DFT results

formula	symmetry	case	theory	remark	result	experimental value
rhombohedral Cu$_2$In$_3$Al	R3m	-	DFT (r2SCAN)	-	total magnetic moment per atom 0.0 Bohr magnetons per atom	-
orthorhombic Si$_2$ON$_2$	Aea2	-	hybrid DFT (HSE06)	-	theoretical band gap 6.6 eV	-
hexagonal CuCrO$_2$	P6$_3$/mmc	temperature: 300	r2SCAN+U	without scattering by spins	r2SCAN+U Boltzmann-transport lattice thermal conductivity κ$_l$ along the highest-κ direction at room temperature 80.64 W/(m·K); average lattice thermal conductivity of the isotopically pure crystal at room temperature (BTE, r2SCAN+U) 71.85 W/(m·K); κ$_{ph}$,a (300 K, r2SCAN+U BTE) 64.20 W/(m·K); lattice thermal conductivity along the b axis at room temperature (BTE, r2SCAN+U) 64.20 W/(m·K); lattice thermal conductivity along the c axis at room temperature (BTE, r2SCAN+U) 80.64 W/(m·K)	CuCrO2 (R-3m): thermal conductivity = 5.5 W/(m K) (polycrystal, 300 K)
rhombohedral KLuO$_2$	R$\bar{3}$m	(0001)-oriented surface	DFT (r2SCAN)	-	surface energy 0.8 J/m^2	-
tetragonal V$_2$O$_5$	P4/n	-	hybrid DFT (HSE06)	-	theoretical band gap 2.4 eV	V2O5 (orthorhombic Pmmn): optical gap = 2.08 eV (powder, 300 K, UV-vis diffuse reflectance)
Au10Ga2Al33N35	P3m1	-	DFT (r2SCAN)	-	lowest optical phonon frequency at Γ 9 cm-1; highest zone-centre vibrational wavenumber excluding the longitudinal-optical (LO) shift 899 cm-1	-
tetragonal NbW$_7$	P4/mmm	-	DFT (r2SCAN)	-	ΔE$_f$ 0.0 eV per atom	-
cubic NbB$_{12}$	Fm$\bar{3}$m	-	DFT (r2SCAN)	-	bulk elastic modulus 243 GPa	-